Simulation summary

Al2InSSe2, atomically thin sheet by PBE (remark: doubtful) → valence band maximum below the vacuum level 5.92 eV
4H-zinc sulphide(11-20) surface in P6_3mc, 9.6 Å film by HSE06@PBE → valence band maximum below the vacuum level 6.97 eV; vs expt.: ZnS (phase not stated): ionisation energy = 7.5 eV
NaLaCd4P4 in P2/m, (100) surface, 14.0 Å film by PBEsol → valence band maximum below the vacuum level 4.33 eV
As2NiTe2Zn(110) surface in Pmn2_1, 8.2 Å film by PBEsol → valence band maximum below the vacuum level 4.93 eV
wurtzite ZnO in P63mc, (10-10) surface, 8.4 Å film by PBE+U → valence band maximum below the vacuum level 6.19 eV; vs expt.: ionisation energy = 8 eV ((10-10) face)
Ge3Si2Sn(11-20) surface in P3m1, 4.0 Å film, hydrogen-capped by r2SCAN → valence band maximum below the vacuum level 5.12 eV
ordered Sn0.5Si0.5O2(110) surface in I4_1/amd, 7.0 Å film by LDA → valence band maximum below the vacuum level 8.24 eV
Bi2SeTe2 in R3m, atomically thin sheet, 2 layers by r2SCAN+D3(BJ) (remark: doubtful) → valence band maximum below the vacuum level 5.83 eV
r-boron nitride in R3m, atomically thin sheet, 2 layers by LDA (remark: doubtful) → valence band maximum below the vacuum level 6.14 eV
HgSO4, sheet by revPBE+D3(BJ) → valence band maximum below the vacuum level 7.28 eV
ordered Sc0.5Al0.5N(11-20) surface in P3m1, 6.7 Å film by PBE → valence band maximum below the vacuum level 4.37 eV
alpha-quartz SiO2 in P3121, (0001) surface, 5.5 Å film by HSE06@PBE → valence band maximum below the vacuum level 9.68 eV; vs expt.: SiO2 (amorphous): ionisation energy = 9.4 eV
InN3ScY, film with its surfaces parallel to the (010) planes, about 7 Å thick (on the ordered crystal's own axes) by vdW-DF-C09 → valence band maximum below the vacuum level 3.86 eV
GeO4Ti(010) surface in Cmmm, 13.0 Å film by LAK → valence band maximum below the vacuum level 8.17 eV
LiBC in P63/mmc, (11-20) surface, 5.5 Å film by PBE → valence band maximum below the vacuum level 4.18 eV
Tl2VCS in P-6m2, (11-20) surface, 3.5 Å film by PBEsol → valence band maximum below the vacuum level 3.60 eV